According to HISS, a neutral Zn-on-Al antisite (site 2 of 2) in Al4ZnGeN6 in Cm (supercell of 36 atoms) has a calculated largest spacing between adjacent energy levels near the Fermi level of 3.521 eV, a calculated E_gap (HOMO-LUMO) of 0.454 eV, a net magnetic moment of the simulation cell (spin only) of 1 μ_B and a largest atomic spin magnetic moment of 0.380 μ_B.
According to r2SCAN0, a neutral missing Ge atom in α-cristobalite GeO2 in P4_12_12 (supercell of 24 atoms) has a calculated largest spacing between adjacent energy levels near the Fermi level of 3.724 eV, a calculated E_gap (HOMO-LUMO) of 3.724 eV, a net magnetic moment of the simulation cell (spin only) of 4 μ_B and a largest atomic spin magnetic moment of 0.894 μ_B. Experimentally, undoped GeO2 (rutile, P42/mnm) has a band gap of 4.68 eV.
At the HSE level, Ba8Te4PS15 in Cm shows a calculated largest spacing between adjacent energy levels near the Fermi level of 0.889 eV, a calculated E_gap (HOMO-LUMO) of 0.889 eV and a largest atomic spin magnetic moment of 0.357 μ_B.
According to GW (G0W0@r2SCAN), Cs2Hg3Ge2S8 in P-1 has a calculated largest spacing between adjacent energy levels near the Fermi level of 3.403 eV and a calculated E_gap (HOMO-LUMO) of 3.403 eV.
At the SCAN+rVV10 level, a neutral missing Te atom (next to 4 Sc) in Cu2Sc3CsTe6 in C2/m (supercell of 36 atoms) (remark: doubtful: the moment doesn't fit the electron count, so bands are partly filled on this k-mesh) shows a calculated largest spacing between adjacent energy levels near the Fermi level of 0.211 eV and a calculated E_gap (HOMO-LUMO) of 0.000 eV.
According to RS-DDH, 2H-NiBaO3 has a calculated largest spacing between adjacent energy levels near the Fermi level of 3.471 eV and a calculated E_gap (HOMO-LUMO) of 3.471 eV.
According to DSH, Cu2SiS3 in Cmc2_1 has a calculated largest spacing between adjacent energy levels near the Fermi level of 3.065 eV and a calculated E_gap (HOMO-LUMO) of 3.065 eV. Experimentally, Cu2SiS3 (Cc) has a band gap of 2.56 eV (powder).
At the LDA level, AlIn3P2As2 in Amm2 shows a calculated largest spacing between adjacent energy levels near the Fermi level of 0.490 eV and a calculated E_gap (HOMO-LUMO) of 0.490 eV.
According to PBE0, a neutral missing Zr atom in PdZrBa2O6 in Fm-3m (supercell of 40 atoms) (remark: doubtful) has a calculated largest spacing between adjacent energy levels near the Fermi level of 1.069 eV.
At the TASK level, Bi substituting for Ge in Rb2CdGe in Cmcm (1 in 8) shows a calculated largest spacing between adjacent energy levels near the Fermi level of 0.609 eV and a calculated E_gap (HOMO-LUMO) of 0.000 eV.
At the HSE level, a Tl substitutional on Cs in CoCs2S2F in P-3m1 (1/8 substitution) shows a calculated largest spacing between adjacent energy levels near the Fermi level of 1.908 eV and a calculated E_gap (HOMO-LUMO) of 1.908 eV.
At the HSE level, TiCa6O8 in Fm-3m shows a calculated largest spacing between adjacent energy levels near the Fermi level of 5.236 eV and a calculated E_gap (HOMO-LUMO) of 5.236 eV.